DFT results

DFT (PBEsol) gives tetragonal YNbO4 (I41/a) (-0.75% uniaxial strain along [001]) a calculated lowest direct bandgap of 4.017 eV. As measured, unstrained YNbO4 (monoclinic fergusonite, C2/c) has a band gap of 4.55 eV (powder, UV-vis diffuse reflectance).
hybrid DFT (HSE06) gives BeAlGaTe3Se (P1) a calculated density of 4.946 g/cc, a mean distance to the closest neighbouring atom of 2.404 Å, an a-axis length of 5.744 Å, a lattice parameter b of 5.752 Å, a unit-cell parameter c of 7.014 Å and an avg. distance from Al to its 4 NNs of 2.569 Å.
DFT (r2SCAN) gives Al2GaAs2Sb (Pm) a me* of 0.28 m0.
DFT (r2SCAN) predicts that L12 Rh3V (+2.4% uniaxial strain along [001], other dimensions held) (remark: without LO-TO splitting) has a highest optical phonon frequency at Γ of 222 1/cm.
AM05 gives SnPd2Y (Fm-3m) an average volume per atom of 18.7 Å3/atom. In experiments on SnPd2Y (Fm-3m), the volume is 18.96 Å³/atom (diffraction).
DFT (PBEsol) predicts that sodium gallate (R-3m) has a median optical transition energy E_med of 6.955 eV.
r²SCAN+D3(BJ) predicts that AgCa3 (P-6m2) has an average volume per atom of 35.3 Å3/atom.
DFT-LDA gives Pb6SeSTe4 (C2/m) (remark: doubtful) an orientationally averaged effective hole mass (harmonic average) of 0.076 m0.
DFT (PBEsol) predicts that In4PAsSb2 (R3m) (at 2 GPa) has an average volume per atom of 29.5 Å3/atom.
evGW0@r²SCAN gives bismuth tungstate (Aea2) (-0.75% uniaxial strain along [010]) a calculated band gap of 3.70 eV.
PBEsol+D3 predicts that Zn2Ge2P3Sb (C2) has a me* of 0.08 m0.
r²SCAN+D3(BJ)-ATM predicts that La2ZnBaO5 (Immm) has a lowest ω_opt(Γ) (< 0 if imaginary) of -98.51 1/cm, a mean high-frequency relative permittivity of 4.415 and a directionally averaged long-wavelength refractive index of 2.101.
DFT (PBEsol) gives magnesium germanium nitride (R3m) (remark: doubtful: the gap is so narrow that the bands may be inverted) an orientationally averaged effective hole mass (harmonic average) of 0.292 m0.
SevenNet-l3i5 (machine-learned potential) predicts that TiHf2CN2 (Imm2) has a K0 of 240 GPa.
DFT (PBEsol) predicts that full-Heusler Co2FeGe has a mean density of states in a window of roughly ±0.2 eV centred on EF of 1.185 states/eV per atom, an average Fermi velocity of 2.101 10⁵ m/s, a spin polarisation near the Fermi level of -68.12 % and a max. atomic spin moment ms of 2.794 Bohr magnetons.
DFT (PBEsol) predicts that NaCaClBr2 (Cmcm) has a me* of 0.34 m0.
TM predicts that Ga2CuLiSe2S2 (C2) (remark: doubtful: it includes the strain energy of another functional's geometry) has a heat of formation of -0.72 eV atom⁻¹.
DFT-LDA gives GeNbSi2C3Sn (Cm) (on the lattice of GePbSi2C3Sn) a mean density of states in a window of roughly ±0.2 eV centred on EF of 0.483 states/eV per atom.
DFT (r2SCAN) gives Zn6CuHf (P4/mmm) an average volume per atom of 14.5 Å3/atom.
DFT (r2SCAN) predicts that Al2AuAgLa8 (I4/mmm) (+1.5% shear strain between [100] and [001]) has a calculated band gap of 0.00 eV.
r²SCAN+D3(BJ) gives CrB-type vanadium monoboride (+2.4% biaxial strain in the (100) plane) a calculated band gap of 0.00 eV. In the lab, unstrained VB (Cmcm) shows a band gap of 0 eV (metallic, no gap).
SevenNet-0 (machine-learned potential) gives Mg4Hg2S3Se3 (P3m1) a K0 of 47 GPa.
r²SCAN+D3(BJ)-ATM predicts that SnCu2Rh (C2/m) has a mean density of states in a window of roughly ±0.4 eV centred on EF of 0.432 states/eV per atom.
DFT (PBEsol) gives Ag2AsS3 (Imm2) (remark: doubtful: the average over energy may be far from the value at the Fermi level itself, and can even change the other way) a mean density of states in a window of roughly ±0.2 eV centred on EF of 0.457 states/eV per atom.